DFT results

Task: estimate the rVV10 result for C18H16Cl2N4Pd (P-1, #2) (pressure: 1.5 GPa) (remark: doubtful).
Answer: reciprocal of the direction-averaged inverse hole effective mass 4.046 m_0

Task: estimate the PET-OMat-S (machine-learned potential) result for AuTi4C2As (P-6m2, #187).
Answer: mean atomic volume 13.7 Å³ per atom

Task: estimate the PET-MAD-S 1.6 (machine-learned potential) result for BiPtSe (Pmn2_1, #31) (under +2.25% shear between [001] and [100]).
Answer: energy difference ΔE with respect to the unstrained lattice 0.950 meV/atom and shearing stress (τ) 0.576 GPa

Q: What does vdW-DF-C09 give for CrLiKO4 (I-4, #82) (+2% (001) biaxial strain) (remark: doubtful)?
A: The me* is 5.39 m_0.

Task: estimate the HSE06 result for SnCu4SiS6 (Cm, #8).
Answer: calculated min. direct gap 0.764 eV
In experiments on Cu2Sn0.5Si0.5S3 (alloy, Cc), the band gap is 1.4 eV.

Q: What does PBEsol give for As2Sb2Se3Te3 (Pm, #6)?
A: The calculated band gap Eg is 0.00 eV.

Task: estimate the PET-MAD-S 1.6+D3(BJ) (machine-learned potential) result for PbBeMgSiAs4 (C2, #5) (remark: without LO-TO splitting).
Answer: highest-frequency Γ mode without LO–TO splitting 514 cm^-1

Task: estimate the SCAN+rVV10 result for TaTiC (R3m) (remark: doubtful: it includes the strain energy of another functional's geometry).
Answer: formation enthalpy -0.65 eV per atom

Task: estimate the PBEsol result for Co2CaGe2 (I4/mmm, #139).
Answer: formation enthalpy -0.52 eV per atom

Task: estimate the LDA result for Sn2BaTe3 (P-3m1, #164) (33% unlike-species pairs, P3m1 ordering) (remark: doubtful: it includes the strain energy of another functional's geometry).
Answer: energy relative to the P-3m1 ordering with 33% unlike pairs -1.907 meV/atom

Q: What does HSE06 give for CoIr2MgC (P4/mmm, #123)?
A: The largest local magnetic moment (spin contribution) is 2.038 μB.

Q: What does r2SCAN give for HfLa2MgO6 (R3, #146)?
A: The calculated min. direct gap is 5.096 eV.